Computed values

| Compound | Symmetry | System | Functional | Calculated band gap [eV] | observed |
|---|---|---|---|---|---|
| trigonal strontium metaantimonate | P-31m, #162 | in the SrBi2O6 lattice | HSE06@PBE | 3.58 | unstrained SrSb2O6 (P-31m): band gap = 5.0 eV (powder, optical) |
| cubic lithium bismuthide | - | uniaxial [111] strain of -0.75% | PBEsol0 | 1.35 | unstrained Li3Bi (Fm-3m): band gap = 0.7 eV (thermal gap) |